Crystal; Space group; Case; Theory; Remark; Result; lab value
Sn₃GeSi₂; P3m1; -; HSE06; -; calculated gap between filled and empty levels 0.163 eV; -
Ti₃Cu₄In; P4/mmm; Sn incorporated on the In sublattice, 1 in 4; r²SCAN; -; "density of states within about 0.4 eV of the Fermi level 0.626 states/eV per atom; spin polarisation near the Fermi level 10.37 %; net spin moment of the cell 9.319 μB; largest spin moment on one atom 0.965 μB"; -
Ba₅Sb₄; Cmce; (001) face, 9.0 Å film; r²SCAN; -; electron affinity 1.47 eV; -
RuAl₂; I4/mmm; Rh incorporated on the Al sublattice, 1 in 18; HSE06; -; calculated gap between filled and empty levels 0.000 eV; -
Ti₃Ta₂NbRu₆; P-3m1; neutral Nb-on-Ru antisite (next to 1 Nb, 3 Ta and 4 Ti), 36-atom cell, from the pure elements; r²SCAN+D3(BJ)-ATM+SOC; -; defect formation energy 0.00 eV; -
BaSbAs; P3m1; (11-20) surface, 7.2 Å film; HSE06; -; calculated band gap 0.00 eV; -
Co₂NiTe₆; P-31m; two-dimensional structure, 1 layer; vdW-DF; doubtful: it includes the strain energy of another functional's geometry; energy of formation 0.15 eV/atom; -
yttrium tantalate; I4₁md; -; PBEsol; -; volume 13.1 Å³/atom; YTaO4 (P2/c): volume = 12.25 Å³/atom (diffraction)
Ir₅Pt; Cmmm; (010) face, 5.8 Å film; HSE06; -; work function 5.63 eV; -
LaPdAuGe₂; P4/nmm; (100) face, 8.8 Å film; HSE06; -; calculated band gap 0.00 eV; -
Heusler ScPd₂Al; -; (110) face, 6.7 Å film; mBEEF; doubtful: it includes the strain energy of another functional's geometry; surface energy 1.32 J/m2; -
Rh₃Al; I4/mmm; (100) face, 7.6 Å film; BEEF-vdW; doubtful: it includes the strain energy of another functional's geometry; surface energy 2.21 J/m2; -
CaF2; Pnma; W substituting for Ca, 1 in 8; LDA+U; -; "calculated widest gap near the Fermi level 4.943 eV; calculated gap between filled and empty levels 1.022 eV"; undoped CaF2 (Fm-3m): band gap = 12.0 eV (298 K)
LaPtAuAl₅; Imm2; -; r²SCAN+rVV10; -; calculated band gap 0.00 eV; -
Mg₂BiO₄; I4₁/amd; neutral Bi vacancy, 28-atom cell, from the pure elements; HSE06; doubtful: it includes the strain energy of another functional's geometry; defect formation energy 7.46 eV; -
Nb3Rh7; C2/m; (100) surface, 13.7 Å film; HSE06; doubtful: it includes the strain energy of another functional's geometry; surface energy 2.52 J/m2; -